First-principles data

Formula; Symmetry; Case; Functional; Remark; Result; expt.
GaAlO3; R32; P substituting for O (site 1 of 2), 1 in 24; PBEsol; -; "a 4.987 Å; cell length c 13.34 Å; average distance from the dopant site to its 4 nearest neighbors 2.227 Å; relative variation of the volume per atom 4.591 %"; -
AlBN2; -; 2D sheet; PBEsol; -; electron affinity χ 2.0 eV; -
wurtzite cadmium oxide; -; neutral vacancy on the Cd sublattice (VCd), biaxially strained by -1% in the (0001) plane, cell of 36 atoms; PBEsol; -; "average outward displacement of the defect's nearest neighbors 0.327 Å; greatest distance moved by any host atom 0.925 Å"; -
ordered LiSn0.5Ge0.5NO; Pc, no. 7; -; PBEsol; -; "average distance between Sn and its 4 nearest neighbours 2.032 Å; average distance between Ge and its 4 nearest neighbours 1.845 Å"; -
CuSnF6; P-1, no. 2; neutral vacancy on the Cu sublattice (VCu), vs. pure elements, 32 atoms/cell; SevenNet-l3i5 (machine-learned potential); -; E_f 4.3 eV; -
ScCl3; R-3; sheet, 3 layers; PBE+D3(BJ); -; cleavage energy 0.2 J/m^2; -
cubic Laves phase ScCo2; -; neutral vacancy on the Sc sublattice (VSc), supercell size: 24 atoms, chemical potential limit: Co-rich; PET-OMat-S (machine-learned potential); -; E_f 1.6 eV; -
Ti3MoCo8; P-4m2; -; PBE; -; net spin moment 0.2 Bohr magnetons per atom; -
orthorhombic strontium stannate; Pnma, no. 62; -; PBEsol; doubtful: it includes the strain energy of another functional's geometry; ΔH_f -2.3 eV/atom; -
CsCNO; Pnma, no. 62; -; PBE; doubtful: it includes the strain energy of another functional's geometry; ΔH_f -1.0 eV/atom; -
IrPtRh4Co6; P1, no. 1; -; PET-OMat-S (machine-learned potential); -; ΔH_f 0.0 eV/atom; -
ordered Mg0.5Cd0.5S0.5Te0.5; P3m1, no. 156; (11-20) surface plane, d_slab = 6.5 Å; PBEsol; -; ionization potential (IP) 5.8 eV; -
SrPdCdGa2; P4/nmm; (110) surface, 8.8 Å film; revPBE; doubtful; electronic DOS in a window of about ±0.2 eV centered on the Fermi energy 0.429 states/eV per atom; -
GeSi2N4; R3m; -; LDA; -; ΔH_f -1.0 eV/atom; -
ordered W0.25Mo0.75N; P-6m2, no. 187; neutral vacancy on the Mo sublattice (VMo) (site 2 of 2), vs. pure elements, 32 atoms/cell; PBE; -; E_f -0.3 eV; -
CdZn2S3; I-4m2; -; PBE; -; ΔH_f -0.7 eV/atom; -
ZrAlN2; P-3m1, no. 164; substitutional C on the N site (CN), 25% C substitution; WC; -; electronic DOS in a window of about ±0.4 eV centered on the Fermi energy 0.216 states/eV per atom; -
ordered Ga0.8Al0.2As; Cm, no. 8; (0 1 0) surface plane, d_slab = 8.0 Å; r2SCAN; -; ionization potential (IP) 5.3 eV; -
rock-salt RbCl; Fm-3m; (001) surface, 19.6 Å film; PBE0@PBE; -; theoretical minimum direct band gap 6.840 eV; bulk RbCl (Fm-3m): band gap 8.5 eV
Zr3Si2; -; (100)-oriented film, film thickness ~11 Å; r2SCAN; -; work function φ 3.5 eV; -
In3PAsSb; Imm2; (100) surface, 8.6 Å film; LDA; -; ionization potential (IP) 4.8 eV; -
MoOS; F-43m, no. 216; (1 1 0) surface plane, d_slab = 5.9 Å; PBE; -; surface energy 0.4 J/m^2; -
Ru11Rh; Amm2, no. 38; -; PBEsol; -; electronic DOS in a window of about ±0.4 eV centered on the Fermi energy 0.803 states/eV per atom; -
ordered Ga0.5In0.5As0.5Sb0.5; P3m1, no. 156; (11-20) surface plane, d_slab = 4.3 Å; PBEsol; -; "mean nearest-neighbor separation 2.508 Å; film thickness measured between the outermost atomic centers 2.765 Å; shortest interatomic distance 2.425 Å"; -